## orthorhombic tridymite (SiO2) [C2221], -0.5% biaxial strain in the (001) plane
HSE results
calculated smallest direct gap: 7.437 eV
measured: unstrained SiO2 (P42/mnm): optical gap 8.75 eV (single crystal, 290 K, optical absorption threshold)

## LaY4Ag [P4/mmm]
HSE results
bulk modulus: 39 GPa

## LiSrSb [P4/nmm]
GGA-PBEsol results
lowest optical phonon at the zone centre (negative if imaginary): 73.12 cm⁻¹

## GaSiCN [P3m1]
PET-OMAD-S (machine-learned potential) results
volume: 10.8 Å³ per atom

## InBPAs [Pmm2]
HSE results
volume: 19.5 Å³ per atom

## B19 TiPt [Pmma]
r2SCAN+D3(BJ)-ATM+SOC results
density of states within about 0.2 eV of the Fermi level: 0.835 states/eV per atom
mean Fermi velocity: 3.545 10⁵ m/s

## HgGa$_4$Bi$_4$Te [R3m], using the HgGa$_4$Sb$_4$Te cell parameters
GGA-PBEsol results
lowest optical phonon at the zone centre (negative if imaginary): 13.13 cm⁻¹

## W2C [I4/mcm]
GGA-PBEsol results
lowest optical phonon at the zone centre (negative if imaginary): 87.94 cm⁻¹

## LuAgO [P4/nmm]
HISS results
volume: 17.9 Å³ per atom

## SnBr$_2$I$_2$ [C2/c], under 4.5 GPa pressure
revPBE0 results
calculated smallest direct gap: 3.371 eV

## Ba$_2$AgCuSb$_2$ [P$\bar{6}$m2]
GGA-PBEsol results
energy of formation: -0.73 eV per atom

## Mg$_6$SnAl [P4/mmm]
PET-MAD-S 1.6 (machine-learned potential) results
shear modulus (Hill average): 29.03 GPa
Young's modulus (Hill average): 71.60 GPa
elastic constant C11: 79.66 GPa
elastic constant C12: 26.61 GPa
elastic constant C13: 26.86 GPa
elastic constant C33: 82.53 GPa

## GaAl2P2As [Imm2]
WC results
calculated band gap: 1.39 eV

## Cs$_2$Na$_2$OAt$_2$ [I4/mmm]
HSE results
lowest optical phonon at the zone centre (negative if imaginary): -96.12 cm⁻¹

## In$_3$GaAsN$_2$Sb [Cm]
GGA-PBEsol results
volume: 20.9 Å³ per atom

## Hf$_4$AlB$_2$Te [P$\bar{6}$m2], using the Hf$_4$AlC$_2$Te cell parameters
r²SCAN results
density of states within about 0.2 eV of the Fermi level: 0.443 states/eV per atom

## PbB$_2$HfO$_6$ [R$\bar{3}$]
GGA-PBEsol results
elastic Debye temperature: 380.9 K

## ordered NbW$_{0.5}$Mo$_{0.5}$ [P4mm]
PET-MAD-S 1.6 (machine-learned potential) results
volume: 17.0 Å³ per atom

## ordered PbS$_{0.75}$Te$_{0.25}$ [R3m]
r2SCAN+SOC results
remark: doubtful: it relaxed to a cell whose proportions differ from the given one's by over 8%
energy of formation: -0.39 eV per atom

## SrCaCd [P4/nmm]
r²SCAN results
density of states within about 0.2 eV of the Fermi level: 0.976 states/eV per atom

## Fe2BC [Amm2]
GGA-PBEsol results
lowest optical phonon at the zone centre (negative if imaginary): 244.2 cm⁻¹

## ScIrRhSi2 [I-4m2]
GGA-PBEsol results
lowest optical phonon at the zone centre (negative if imaginary): 130.8 cm⁻¹

## 4H-zinc monosulfide [P6$_3$mc], shear strain of +4.5% between the [1$\bar{1}$00] and [11$\bar{2}$0] directions
vdW-DF3-opt1 results
energy relative to the unstrained cell: 4.042 meV/atom
shear stress: 1.474 GPa

## As3BN4 [P-43m]
HSE results
remark: without LO-TO splitting
top optical phonon: 775 cm⁻¹